DFT results

Li2TiS3 (R-3)
functional: DFT-HSE06
calculated direct band gap: 2.01 eV

Al1 B2 Ga1 O6 (P2/c)
functional: DFT-HSE06
calculated direct band gap: 6.18 eV

Sb2O2ClF (P-1)
functional: DFT-HSE06
calculated direct band gap: 4.43 eV

MoTe2 (R-3m)
functional: DFT-HSE06
calculated direct band gap: 1.43 eV
lab value: MoTe2 (P63/mmc): smallest direct gap 1.03 eV (room-temperature photoluminescence)